Simulation summary

Measurements on BaMoO4 (I41/a) find an optical gap of 4.3 eV (scheelite, powder, solid-state synthesis at 900 C, crystallite size 154 nm, UV-Vis absorption). At the TASK level, scheelite-type BaMoO4 (I41/a) shows a theoretical smallest direct gap of 5.044 eV.
Experimentally, unstrained WO3 (P21/c) has a smallest direct gap of 3.5 eV (direct optical gap, photoelectrochemical). According to B3LYP, tetragonal WO3 (P4/ncc) (+3.6% uniaxial strain along [100]) has a theoretical smallest direct gap of 1.982 eV.
At the evGW@r2SCAN level, B2PAs (R3m) (-2.4% biaxial strain in the (10-10) plane) shows a theoretical smallest direct gap of 3.690 eV.
At the revPBE0+SOC level, C8O4S2 (Pca21) shows a theoretical smallest direct gap of 3.054 eV.
At the hybrid DFT (HSE06) level, rhombohedral Al4C3 (under +1.2% shear between [1-100] and [11-20]) shows a theoretical smallest direct gap of 2.899 eV, a hole conductivity effective mass (directional harmonic mean) of 0.736 m_0, a total energy per atom referenced to zero strain of 0.576 meV/atom and a shear stress of 1.374 GPa.
At the HSE06+D3 level, C4Cl3CoGeO4 (R3) shows a theoretical smallest direct gap of 4.702 eV.
At the HSE06+D3(BJ) level, C12H16HgN2S8 (C2/m) shows a theoretical smallest direct gap of 2.253 eV.
According to hybrid DFT (HSE06), As3Ga8P4Sb (P3m1) has a theoretical smallest direct gap of 0.460 eV.
According to DD-RSH-CAM, AsCCl (I4mm) has a theoretical smallest direct gap of 6.145 eV.
At the PBEsol0 level, NNb (I41md) shows a theoretical smallest direct gap of 1.797 eV.
According to DD-r2SCANH, C3N6Y2 (C2/m) has a theoretical smallest direct gap of 4.501 eV.
According to hybrid DFT (HSE06), SiGeO4 (I-4) (+3.6% shear strain between [100] and [001]) has a theoretical smallest direct gap of 6.830 eV, a total energy per atom referenced to zero strain of 1.560 meV/atom and a shear stress of 0.900 GPa.
According to HSE06@PBE, Br6K3Sb (Fm-3m) has a theoretical smallest direct gap of 3.617 eV.
According to ωB97X, CdMg2S4Zn (Cm) (at a pressure of 1.5 GPa) has a theoretical smallest direct gap of 7.984 eV.
At the DFT (LDA) level, Br3OV (Aem2) shows a theoretical smallest direct gap of 1.956 eV.
At the vdW-DF-C09 level, AlCaF6In (P312) shows a theoretical smallest direct gap of 4.252 eV.
At the DFT-PBEsol level, Cs2CeBr6 (P-3m1) shows a theoretical smallest direct gap of 1.269 eV.
At the HSE06@PBE level, Br2Cl2RbY (R3m) shows a theoretical smallest direct gap of 5.666 eV.
At the DD-RSH-CAM level, Mg4S7SeZn4 (P3m1) (+1.5% biaxial strain parallel to (10-10)) shows a theoretical smallest direct gap of 3.567 eV.
According to HSE06@PBE, AlAsInP (Pmm2) (uniaxially strained by -1.5% along [001]) has a theoretical smallest direct gap of 1.881 eV.
According to HSE06+D3(BJ), C14H4Te12 (P-1) has a theoretical smallest direct gap of 1.073 eV.
According to HSE06+D3(BJ), C32H30O8S2 (P-1) (at 0.5 GPa) has a theoretical smallest direct gap of 1.209 eV and a hole conductivity effective mass (directional harmonic mean) of 5.590 m_0.
At the hybrid DFT (HSE06) level, GaSe2Te2TlZn (C2) (at the lattice parameters of ZnInGaSe2Te2) shows a theoretical smallest direct gap of 1.063 eV and a hole conductivity effective mass (directional harmonic mean) of 0.212 m_0.
According to hybrid DFT (HSE06), Cd2S3Se2Sn3 (R-3m) has a theoretical smallest direct gap of 0.604 eV.
At the hybrid DFT (HSE06) level, Bi2O9Si3 (P63/m) (-1.5% biaxial strain parallel to (10-10)) shows a theoretical smallest direct gap of 4.996 eV.
At the HSEsol level, InB6Sb7 (R3) shows a theoretical smallest direct gap of 2.172 eV and a hole conductivity effective mass (directional harmonic mean) of 0.198 m_0.
Experimentally, unstrained Cu2GeHgS4 (high-temperature orthorhombic, Pmn21) has a band gap of 1.6 eV. At the DFT-PBEsol level, stannite-type Cu2GeHgS4 (-1% biaxial strain parallel to (110)) (remark: doubtful: the gap is so narrow that the bands may be crossed or inverted) shows a theoretical smallest direct gap of 0.020 eV.
According to GLLB-SC, Mg4Sn3GeAs8 (P1) has a theoretical smallest direct gap of 1.510 eV.
Experiment gives unstrained O2Si (P42/mnm) an optical gap of 8.75 eV (single crystal, 290 K, optical absorption threshold). At the DFT-PBEsol level, beta-tridymite O2Si (P63/mmc) (under +1.5% shear between [11-20] and [0001]) shows a theoretical smallest direct gap of 5.425 eV.
According to GW (G0W0@HSE06), MnRh2S4 (Fd-3m) has a theoretical smallest direct gap of 1.886 eV.
According to DFT (r2SCAN), Sc2GeO4 (Fd-3m) (at 4 GPa) has a theoretical smallest direct gap of 2.718 eV.
According to evGW0@r2SCAN, Cd5HgSTe5 (Pmm2) has a theoretical smallest direct gap of 1.176 eV and an optical transition energy (median) of 4.956 eV.